Calculated properties

r2SCAN run on Mo4Ti4C5 (space group Cm, monoclinic) finished: D(E) averaged from about 0.4 eV below to about 0.4 eV above EF = 0.493 states/eV per atom
PBE+D3 run on rutile SnO2 (space group P42/mnm), (001) surface, 8.0 Å film finished: EA = 6.1 eV; vs observed: SnO2 (P42/mnm): electron affinity 5 eV
PBE run on NiSi, (001)-cut slab, about 8 Å thick, with Al for the outermost Si finished: work function = 4.0 eV
PBEsol run on GaIn3SeS3, isolated sheet finished: mean nearest-neighbour distance = 2.464 angstrom, out-of-plane distance between the outermost atoms = 5.230 angstrom, unit-cell edge length a = 7.606 angstrom, unit-cell parameter b = 13.20 angstrom, mean bond length at the Se site for 3-fold coordination = 2.575 angstrom, mean bond length at the S site for 3-fold coordination = 2.480 angstrom
LDA run on NiYC2(010) slab (space group Amm2, orthorhombic), 4.5 Å film finished: work function = 4.3 eV
r2SCAN run on TaSi2 (space group P3_212, trigonal), As dopant on a Si site, 1 in 18 finished: D(E) averaged from about 0.4 eV below to about 0.4 eV above EF = 0.282 states/eV per atom
PET-MAD-S 1.6 (machine-learned potential) run on ordered Ba0.75Sr0.25Si2 (space group R32, rhombohedral) finished: incompressibility = 54 GPa
PBE run on CoLaSi, (100)-cut slab, about 8 Å thick (on the ordered crystal's own axes), with Sn for the outermost Si finished: mean nearest-neighbour distance = 2.514 angstrom, out-of-plane distance between the outermost atoms = 6.929 angstrom, nearest-neighbour separation between a substitutional atom and the host film = 2.551 angstrom
MEAM (force field) run on C14 Laves phase NbFe2 (space group P63/mmc), (10-10) surface, 8.1 Å film finished: surface energy σ = 2.5 J/m²
PBE+D3(BJ) run on Re3Se4Cl (space group P-1), sheet, 1 layer finished: mean nearest-neighbour distance = 2.479 angstrom, out-of-plane distance between the outermost atoms = 7.964 angstrom, unit-cell edge length a = 6.572 angstrom, unit-cell parameter b = 6.599 angstrom
r2SCAN run on ordered CsCl0.5Br0.5 (space group P4/mmm, tetragonal), neutral Br monovacancy, 32-atom cell finished: total spin moment ms of the cell = 1 μB, highest spin moment of any atom = 0.012 μB
HSE06 run on In3P2As(11-20) slab (space group P3m1, trigonal), 6.3 Å film finished: EA = 4.4 eV
PBE run on ilmenite NbNaO3 (remark: doubtful: it includes the strain energy of another functional's geometry) finished: formation energy = -2.6 eV/atom; vs observed: NbNaO3 (Pbcm): formation enthalpy -1315.9 kJ/mol (298 K)
PBE0 run on beta-MgCl2 (space group P-3m1, trigonal), isolated sheet, 3 layers finished: EA = 1.7 eV
PET-OMAD-S (machine-learned potential) run on AlGa2AsSb2 (space group P3m1, trigonal), Cd dopant on an Al site, 1 in 4 finished: energy of substitution = 0.8 eV
PBE+D3(BJ) run on AlGa3N2P2 (space group P3m1, trigonal), O dopant on a N site (next to 3 Al and 1 Ga), 1 in 8 (remark: doubtful: it includes the strain energy of another functional's geometry) finished: energy of substitution = -1.6 eV
PBE run on Nb5C2N3 (space group Cm, monoclinic), Hf dopant on a Nb site (site 3 of 5), 1 in 15 finished: D(E) averaged from about 0.4 eV below to about 0.4 eV above EF = 0.485 states/eV per atom
r2SCAN+rVV10 run on Si3N4, (0001)-cut slab, about 7 Å thick finished: valence band maximum below the vacuum level = 6.0 eV
RPBE+D3 run on SnCa2Sr2Ge (space group Pmn2_1, orthorhombic) (remark: doubtful: it includes the strain energy of another functional's geometry) finished: formation energy = -0.6 eV/atom
optB88-vdW run on diamond-cubic Ge (space group Fd-3m), (001) surface, 9.9 Å film, hydrogen-capped finished: valence band maximum below the vacuum level = 4.9 eV
PBE run on cubic GaP(110) slab, 7.7 Å film finished: theoretical minimum direct band gap = 1.847 eV; vs observed: bulk GaP (zincblende, F-43m): smallest direct gap 2.78 eV (300 K, at zone centre)
PBEsol run on ε-Cu3Sn (space group Pmmn), (100) surface, 6.4 Å film finished: mean nearest-neighbour distance = 2.610 angstrom, extent of the slab's atomic coordinates along the surface normal = 4.735 angstrom, minimum distance between any two atoms = 2.531 angstrom
r2SCAN+rVV10 run on Ba2FeNbO6 (space group Amm2), neutral Nb interstitial, 30-atom cell (remark: not the ground state) finished: D(E) averaged from about 0.4 eV below to about 0.4 eV above EF = 0.166 states/eV per atom, near-EF spin polarization = -57.90 %, total spin moment ms of the cell = 8.696 μB, highest spin moment of any atom = 3.461 μB
PBE+D3(BJ) run on ordered GaSe0.5S0.5 (space group P-3m1, trigonal), isolated sheet, 4 layers finished: EA = 3.9 eV
BLYP run on PtNiCo4Fe6 (space group C2/m, monoclinic) finished: net spin moment = 2.0 Bohr magnetons per atom
PET-OMat-S (machine-learned potential) run on zinc-blende CdS (space group F-43m) finished: atomic volume = 26 A^3/atom; vs observed: volume 24.81 Å³/atom (diffraction)
rev-vdW-DF2 run on ordered Hf0.5Zr0.5Se2 (space group P2/c, monoclinic) (remark: doubtful: the gap is so narrow that the bands may be inverted) finished: effective mass of electrons = 0.42 m₀
vdW-DF-cx run on MoNi (space group P4/mmm), (101) surface, 12.8 Å film finished: D(E) averaged from about 0.2 eV below to about 0.2 eV above EF = 1.004 states/eV per atom
PBE+D3(BJ) run on SnZrHfSe6 (space group P312, trigonal) finished: unit-cell edge length a = 6.539 angstrom, c-axis length = 6.081 angstrom, density = 6.358 g/cc, mean nearest-neighbour distance = 2.686 angstrom, mean interlayer d-spacing = 6.081 angstrom
r2SCAN run on TaWO4 (space group I41md), (110) surface, 4.9 Å film finished: work function = 4.6 eV
PET-OMat-S+D3(BJ) (machine-learned potential) run on Ba2OS (space group R-3m), (11-20) surface, 4.1 Å film finished: surface energy σ = 0.5 J/m²
PBE run on ordered TiGe0.5Si1.5(001) slab (space group P2/c, monoclinic), 4.3 Å film (remark: doubtful: it includes the strain energy of another functional's geometry) finished: surface energy σ = 1.7 J/m²